Computed values

Calculations on the (1 0 0) facet of YNbO4 (space group P21) (film thickness 15.3 Å) with HSE06@PBE yield a calculated band-gap energy of 4.5 eV. Experiment gives bulk YNbO4 (monoclinic fergusonite, C2/c) a band gap of 4.56 eV (powder, 300 K, diffuse reflectance).
With DFT (LDA), we obtain for a sheet of In2SeS (space group R3m) (number of layers: 4) a calculated band-gap energy of 0.6 eV.
With DFT (LDA), we obtain for a sheet of Bi6Te6Se2S a calculated band-gap energy of 0.8 eV.
With HSE06@PBE, we obtain for Lu2In3N5 (space group Immm) a calculated band-gap energy of 1.2 eV.
With PBE0+D3(BJ)-ATM, we obtain for BiSbTe3 (space group R3m) a calculated band-gap energy of 0.9 eV.
Calculations on the (0 1 0) facet of InGaAlN3 (space group Cm) (film thickness 9.8 Å) with HSE06@PBE yield a calculated band-gap energy of 2.3 eV.
Calculations on Ga2AlP3 (space group P3m1) with HSE06@PBE yield a calculated band-gap energy of 2.2 eV.
Calculations on the (1 0 0) facet of γ-P3N5 (film thickness 3.9 Å) with DFT (LDA) yield a calculated band-gap energy of 0.0 eV. As measured, P3N5 (amorphous) has an optical gap of 5.1 eV (film, approximate value).
With vdW-DF-C09, we obtain for the (10-11) facet of AuCu4 (space group R-3m) (film thickness 6.9 Å) a calculated band-gap energy of 0.0 eV.
Calculations on the (0 1 0) facet of Si2As2O (space group Cmc21) (film thickness 12.6 Å) with HSE06@PBE yield a calculated band-gap energy of 1.1 eV.
With GW (G0W0@PBE), we obtain for GaAlAsP (space group Pm) a calculated band-gap energy of 1.8 eV.
Calculations on Sn3PbSSe2Te (space group Pmmm) with DFT-HSE06 (remark: doubtful: the step to a band edge, which was taken from another method's bands, may not hold here) yield a calculated band-gap energy of 0.0 eV.
Calculations on KF (space group Fm-3m) with DFT-HSE06 yield a calculated band-gap energy of 8.4 eV. As measured, it has a band gap of 10.7 eV (rocksalt).
Calculations on the (11-20) facet of CuGaSTe (space group R3m) (film thickness 7.9 Å) with DFT-HSE06 yield a calculated band-gap energy of 1.6 eV.
With DFT-r2SCAN, we obtain for the (110) surface of LaGaSb2 (space group C2221) (4.3 Å film) a calculated band-gap energy of 0.0 eV.
With DFT-PBE, we obtain for HfGe5N4O6 (space group Cm) a calculated band-gap energy of 1.4 eV.
Calculations on Sb2BiBrI2 (space group P21) with HSE06@PBE yield a calculated band-gap energy of 0.4 eV.
Calculations on the (0 1 0) facet of Mg2SnO4 (space group Pbam) (film thickness 14.7 Å) with DFT-PBEsol yield a calculated band-gap energy of 3.0 eV.
Calculations on a sheet of WMoSe4 (space group Pmma) (1 layer) with HSE06@PBE yield a calculated band-gap energy of 1.9 eV. In experiments on Mo0.5W0.5Se2 (monolayer, P63/mmc), the optical gap is 1.65 eV (monolayer, 12 K, photoluminescence).
With DFT-HSE06, we obtain for a (001) film of SiO2 (ca. 8 Å thick) a calculated band-gap energy of 4.3 eV.
Calculations on the (11-20) surface of InGaNAs (space group R3m) (3.7 Å film) with DFT-PBE yield a calculated band-gap energy of 1.8 eV.
Calculations on the (1 1 1) facet of Cs2SnI6 double perovskite (film thickness 7.0 Å) with PBE0@PBE yield a calculated band-gap energy of 2.2 eV.
With DFT-PBEsol, we obtain for the (001) surface of pyrite-type CdS2 (space group Pa-3) (6.3 Å film) a calculated band-gap energy of 1.2 eV.
With B3LYP, we obtain for 3C-SiC (space group F-43m) a calculated band-gap energy of 3.1 eV. Measurements on it find a band gap of 2.4 eV (3C, indirect, low temperature).
Calculations on half-Heusler ScAuSn (space group F-43m) with DFT-HSE06 yield a calculated band-gap energy of 0.3 eV.
Calculations on the (11-20) facet of Cd2AsCl (space group P3m1) (film thickness 4.5 Å) with DFT-HSE06 yield a calculated band-gap energy of 2.5 eV.
Calculations on the (0001) surface of beta-Ge3N4 (space group P63/m) (4.6 Å film) with HSE06@PBE yield a calculated band-gap energy of 1.5 eV.
With DFT-HSE06, we obtain for the (11-20) facet of B2NP (space group R3m) (film thickness 8.7 Å) a calculated band-gap energy of 1.2 eV.
With DFT-HSE06, we obtain for the (11-20) facet of wurtzite InAs (film thickness 12.9 Å) a calculated band-gap energy of 1.4 eV. In the lab, InAs (wurtzite, P63mc) shows a band gap of 0.48 eV (nanostructure, 10 K, polarized photocurrent spectroscopy).
With HSE06@PBE, we obtain for W2Mo2S5Se3 (space group Cm) a calculated band-gap energy of 1.4 eV.
Calculations on the (1 0 0) facet of Ni2GeSi (space group P21) (film thickness 9.3 Å) with r²SCAN+rVV10 yield a calculated band-gap energy of 0.0 eV.
Calculations on the (11-20) facet of Cs2NaBr3 (space group P-3m1) (film thickness 7.1 Å) with HSE06@PBE yield a calculated band-gap energy of 4.7 eV.